Computed values

Formula	Symmetry	Case	Theory	Remark	Result	expt.
ScPt3Ga3	R-3	-	LDA	-	DOS within ~0.4 eV of E_F 0.291 states/eV per atom	-
ScSe5	Cmcm	Bi_Se center (3-fold site), 1 in 30	r2SCAN	doubtful	DOS within ~0.4 eV of E_F 0.184 states/eV per atom	-
ZrNi2Si3	C2/m	-	r2SCAN+SOC	-	DOS within ~0.4 eV of E_F 0.363 states/eV per atom	-
Pd5HgSe	P4/mmm	V_Hg× center, 28-atom cell	r2SCAN+SOC	-	DOS within ~0.4 eV of E_F 0.442 states/eV per atom	-
La3ZnIn2	P-3m1	-	HISS	-	DOS within ~0.4 eV of E_F 0.608 states/eV per atom	-
CuAgBrCl3	P1	-	optB88-vdW	-	DOS within ~0.4 eV of E_F 0.640 states/eV per atom	-
TiRh2Ni	P4/mmm	Al_Ni center, 1 in 8	SOGGA11	-	DOS within ~0.4 eV of E_F 0.862 states/eV per atom	-
Y2MnPt3Ga4	P-4m2	neutral Ga-on-Pt antisite (5-fold site), 30-atom cell	r2SCAN	-	DOS within ~0.4 eV of E_F 0.497 states/eV per atom; spin polarization ratio near the Fermi energy -0.83 %; net spin magnetization integrated over the cell 9.255 Bohr magnetons; largest on-site spin moment 3.605 Bohr magnetons	-
Sc2Cu2In	P4/mbm	-	MS-PBEl	doubtful: the k-mesh, or the interpolation on it, may be too coarse	DOS within ~0.4 eV of E_F 0.657 states/eV per atom	-
Hf5Mo5Ge6	P321	Bi_Ge center (next to 2 Ge, 5 Hf and 4 Mo), 1 in 12	r2SCAN+SOC	doubtful: the average over energy may be far from the value at the Fermi level itself, and can even change the other way	DOS within ~0.4 eV of E_F 0.616 states/eV per atom	-
V6CuP	P3	-	vdW-DF2	-	DOS within ~0.4 eV of E_F 1.163 states/eV per atom	-
HfTa5C5	C2/m	B_i× center, 33-atom cell	PBEsol	-	DOS within ~0.4 eV of E_F 0.295 states/eV per atom	-
ScIr2In	Fm-3m	neutral Sc-on-In antisite, 32-atom cell	PBEsol	doubtful: the average over energy may be far from the value at the Fermi level itself, and can even change the other way	DOS within ~0.4 eV of E_F 0.288 states/eV per atom	-
NbCr2Pd9	P4/mmm	V_Pd× center (site 3 of 4), 48-atom cell	EV93	-	DOS within ~0.4 eV of E_F 0.850 states/eV per atom; spin polarization ratio near the Fermi energy 51.62 %; net spin magnetization integrated over the cell 25.79 Bohr magnetons; largest on-site spin moment 3.257 Bohr magnetons	-
Ga4AlAsSb4	R3m	-	PBEsol	-	DOS within ~0.4 eV of E_F 0.053 states/eV per atom	-
Hf4NiSi	P4/mcc	Hf_Ni× center, 24-atom cell	PBEsol	-	DOS within ~0.4 eV of E_F 0.915 states/eV per atom	-
Y5Zn2Bi	I4/mcm	neutral Zn-on-Y antisite (14-fold site), 32-atom cell	HISS	-	DOS within ~0.4 eV of E_F 0.498 states/eV per atom	-
La2Pd4Sb3As	P-4m2	V_La× center, 30-atom cell	HISS	-	DOS within ~0.4 eV of E_F 0.358 states/eV per atom	-
ScAg3Al2	P63/mmc	C_i× center, 36-atom cell	HISS	-	DOS within ~0.4 eV of E_F 0.277 states/eV per atom	-
Ba6RhSb2	P31m	V_Ba× center (11-fold site), 27-atom cell	HSE06	doubtful: a label or description may not fit the structure that was computed	DOS within ~0.4 eV of E_F 0.601 states/eV per atom	-
Sc5PtPd2	Fmmm	V_Pd× center, 32-atom cell	PBEsol	doubtful: it relaxed to a cell whose proportions differ from the given one's by over 8%	DOS within ~0.4 eV of E_F 1.194 states/eV per atom	-
Mg5GaSn	P4/mmm	Al_Ga center, 1 in 8	vdW-DF2	doubtful	DOS within ~0.4 eV of E_F 0.289 states/eV per atom	-
Fe3Si	P63/mmc	In_Si center, 25% In	vdW-DF-cx	-	DOS within ~0.4 eV of E_F 0.929 states/eV per atom; spin polarization ratio near the Fermi energy -19.86 %; net spin magnetization integrated over the cell 24.11 Bohr magnetons; largest on-site spin moment 2.043 Bohr magnetons	-
MAX-phase Ti2GaC	-	Cu_Ga center, 12.5% Cu	r2SCAN	-	DOS within ~0.4 eV of E_F 0.447 states/eV per atom	-
Mg2MnNi3	P63/mmc	-	PBEsol+SOC	-	DOS within ~0.4 eV of E_F 0.690 states/eV per atom; largest on-site spin moment 2.972 Bohr magnetons; magnitude of the largest atomic orbital magnetic moment 0.012 Bohr magnetons	-
Ti3Pd5	P4/mmm	Hf_Ti center (next to 9 Pd and 5 Ti), 1 in 12	HSE06	-	DOS within ~0.4 eV of E_F 0.454 states/eV per atom	-
In5Al2N3As4	R3m	Mg_In center (site 5 of 5), 1 in 15	optB88-vdW	-	DOS within ~0.4 eV of E_F 0.099 states/eV per atom	-
Zr2Ni4GaSb	P-3m1	V_Ga× center, 32-atom cell	PBEsol	-	DOS within ~0.4 eV of E_F 0.622 states/eV per atom	-
CaNi3O4	Pm-3n	-	SG4	-	DOS within ~0.4 eV of E_F 0.376 states/eV per atom	-
Y2Pt3CuGe4	P-4m2	Cu_Y× center, 30-atom cell	optB88-vdW	-	DOS within ~0.4 eV of E_F 0.439 states/eV per atom	-
CaAu2GaAl	P4/nmm	-	HSE06	-	DOS within ~0.4 eV of E_F 0.343 states/eV per atom	-
EuPt2	Fd-3m	-	PBEsol	-	DOS within ~0.4 eV of E_F 2.646 states/eV per atom; spin polarization ratio near the Fermi energy 78.47 %; largest on-site spin moment 6.497 Bohr magnetons	ordered moment 7 μB (single crystal, for Eu, magnetization)